DFT results

Calculations on cubic LaAlO3 (Pm-3m) (+2.25% shear strain between [001] and [110]) with WC (remark: without LO-TO splitting) yield a maximum zone-center phonon frequency (no LO-TO splitting) of 698 1/cm. Measurements on FeIn2S4 (alloy, Fd-3m) find a band gap of 1.46 eV (20 K, optical transmission). With HSE03, we obtain for thiospinel FeIn2S4 (NM calculation) a calculated band gap E_g of 0.00 eV.